Calculated properties

| Crystal | Space group | Case | Theory | Remark | Formation energy [eV per atom] | experiment |
|---|---|---|---|---|---|---|
| AlGa3Sb4 | P-43m | - | PET-OMat-S (machine-learned potential) | - | -0.14 | - |
| Sc2TaNbO8 | Cm | - | MACE-MPA-0 (machine-learned potential) | - | -3.15 | - |
| PtCdSb3 | I4mm, tetragonal | two-dimensional (2D) nanosheet, 1-layer slab | PBE+D3(BJ) | - | 0.19 | - |
| ordered BiTe0.5Se0.5 | P3m1, trigonal | - | PBE+D3(BJ) | - | -0.26 | - |
| Au2Ag | Immm, orthorhombic | - | DFT (PBEsol) | - | -0.05 | - |
| Sn3ZnO4 | Pm-3m, cubic | - | DFT (PBEsol) | - | -0.88 | - |
| WMoGeSi3 | Amm2, orthorhombic | - | DFT (PBEsol) | - | -0.41 | - |
| Hf3ZrSi4S4 | I4mm, tetragonal | - | DFT (PBE) | - | -1.16 | - |
| NaTaO3 (sodium tantalate) | R-3, rhombohedral | - | r2SCAN+D3(BJ) | - | -2.89 | NaTaO3 (orthorhombic perovskite, Pnma): formation enthalpy -1378 kJ/mol (powder, 298 K, oxide melt solution calorimetry with thermochemical cycle) |
| NaLi3Ge8N12 | Cm | - | DFT (PBE) | - | -0.27 | - |
| SrSi | Cmcm | - | PBE+D4 | doubtful: it includes the strain energy of another functional's geometry | -0.44 | formation enthalpy -0.5358 eV/atom (powder, 298 K, Knudsen effusion mass spectrometry and weight loss) |
| Ge2PBr | Pmn21, orthorhombic | two-dimensional (2D) nanosheet, 1-layer slab | DFT (PBE) | doubtful: it includes the strain energy of another functional's geometry | -0.23 | - |
| WSSe | Cm, monoclinic | - | MACE-MPA-0+D3(BJ) (machine-learned potential) | - | -0.76 | - |
| AlInN2 | Cm | - | DFT (PBE) | - | -0.57 | - |
| Sc2ZnGeO6 | R3 | - | PW91 | doubtful: it includes the strain energy of another functional's geometry | -2.59 | - |
| HfSi2N4 | Pm, monoclinic | - | DFT (PBEsol) | - | -1.17 | - |
| B2O3 (boron oxide) | R-3c, rhombohedral | two-dimensional (2D) nanosheet, 1-layer slab | DFT-LDA | doubtful: it includes the strain energy of another functional's geometry | -2.58 | - |
| MnFeNi2 | P4/mmm, tetragonal | - | DFT (PBEsol) | doubtful: it includes the strain energy of another functional's geometry | 0.03 | - |
| IrNiGe2 | Pmn21 | - | DFT (PBEsol) | - | -0.39 | - |
| cubic strontium chloride | - | - | SevenNet-l3i5+D3(BJ) (machine-learned potential) | - | -2.67 | formation enthalpy -828.4 kJ/mol (298 K) |
| CdCl2-type cadmium bromide | - | - | MS2 | doubtful: it includes the strain energy of another functional's geometry | -0.97 | formation enthalpy -314.4 kJ/mol, or -1.086 eV/atom (293 K) |
| VSnS4 | C2/m, monoclinic | - | PW91 | doubtful: it includes the strain energy of another functional's geometry | -0.50 | - |
| Lu2AlGaB8 | Amm2, orthorhombic | - | PET-OMAD-S (machine-learned potential) | - | -0.32 | - |
| RuCoCu2 | P3m1, trigonal | - | PET-OMat-S (machine-learned potential) | - | 0.16 | - |
| ordered Zr0.5Ti0.5Si | P21/m, monoclinic | - | DFT-LDA | doubtful: it includes the strain energy of another functional's geometry | -0.89 | - |
| GaF3 | R-3c | - | SCAN | doubtful: it includes the strain energy of another functional's geometry | -2.85 | formation enthalpy -1163 kJ/mol (hexagonal) |
| Cd5ZnP2BiAs | Amm2, orthorhombic | - | DFT (PBEsol) | - | 0.08 | - |
| Hf3ZrNb4N8 | P-6m2, hexagonal | - | r2SCAN meta-GGA | - | -1.55 | - |
| ZrTe2 | P-3m1 | - | DFT-LDA | doubtful: it includes the strain energy of another functional's geometry | -0.90 | formation enthalpy -294.1 kJ/mol (powder, 298.15 K, fluorine combustion calorimetry) |
| GaB3Sb2P2 | Cmm2, orthorhombic | - | MACE-MPA-0 (machine-learned potential) | doubtful: it relaxed to a cell whose proportions differ from the given one's by over 8% | 0.11 | - |
| TiSi3C4 | P3m1 | - | DFT (PBEsol) | - | -0.17 | - |
| Pd2PtCo3O6 | C2/m, monoclinic | - | DFT (PBEsol) | doubtful: it includes the strain energy of another functional's geometry | -0.92 | - |